Computed values

Crystal, Space group, System, Method, Remark, Calculated band gap [eV], experiment
VZnBr4 (vanadium zinc bromide), #12, -, LDA, not the ground state, 0.3, -
AlIn3As2Sb2, #35, "+1% uniaxial strain along [010], other dimensions held", CAM-B3LYP, -, 2.7, -
Cd3SnTe4 (cadmium tin telluride), #121, on the lattice of Zn3SnTe4, HSE06, -, 1.0, -
NiCu5 intermetallic, #10, -, PBEsol, -, 0.0, -
PdCu4, I4/m, +0.75% uniaxial strain along [001], HSE12s, -, 0.0, -
Li2SnN2 (lithium tin nitride), #164, -, HSEsol, -, 3.1, -
In2Ti4CO, #164, -, HSE06, -, 0.0, -
ScCo3B (scandium cobalt boride), #221, -, HISS, -, 0.0, -
Ruddlesden–Popper Ta2SrK2O7, -, at 9 GPa, DSH, -, 5.1, "Ta2SrK2O7 (I4/mmm) at ambient pressure: band gap = 3.8 eV (powder, diffuse reflectance)"
MgScInAl, Pmmm, -, HSE12s, -, 0.0, -
ZrHf2Ru, P4mm, -, HSE06, -, 0.0, -
YFeSi (yttrium iron silicide), #129, -, HSE06, -, 0.0, -
ZnMgSSe, #115, +3% biaxial strain in the (001) plane, r2SCAN+D4, -, 2.6, -
Zr3Sc3Ru2Pt4 intermetallic, #139, -, PBEsol, -, 0.0, -
BaSr2GaO, P4/mmm, -, optB86b-vdW, -, 0.0, -
BeZnS2 (beryllium zinc sulfide), #115, -, HSE06, -, 4.1, -
LaPtZnAl2 intermetallic, #107, -, HSEsol+SOC, -, 0.0, -
Sn3P4 (tin phosphide), #215, -, HSE06, -, 1.5, -
half-Heusler TiPtGe, F-43m, +3% biaxial strain in the (110) plane, DSH+SOC, -, 1.1, -
SiC, #156, +1.5% biaxial strain in the (11-20) plane, HSE06, -, 2.5, unstrained SiC (6H): band gap = 3.03 eV (indirect; same value listed for 0 K and room temperature)
TiPt2Se6 (titanium platinum selenide), #164, -, HSE06+D3(BJ), -, 0.0, -
Ca2SSe, P4/mmm, -, r2SCAN, -, 2.6, -
SrCuO2, Cmcm, -, PBEsol+DMFT, -, 1.5, "optical gap = 1.42 eV (roughly, for light polarised along the Cu–O chains, at 300 K, by optical absorption and photoreflectance, on a single crystal)"
InAl4P5, R3m, -0.5% biaxial strain in the (0001) plane, HSE06, -, 1.7, -
Ba3Mn2O8 (barium manganese oxide), #166, -, HISS, -, 4.3, -
CdYZn4, P6/mmm, on the lattice of MgYZn4, PBEsol, -, 0.0, -
ScIn2N3 (scandium indium nitride), #164, -, HSE06, -, 2.2, -
InAlSi2O7, #5, -, HSE06, -, 5.5, -
YTeO, #64, -, LDA, -, 0.0, -
PtGaGe, F-43m, -, HSE06, -, 0.0, -
In6N5As, P31m, -, GAM, -, 0.0, -
SnZnSe2 (tin zinc selenide), #8, -, PBEsol, -, 0.7, -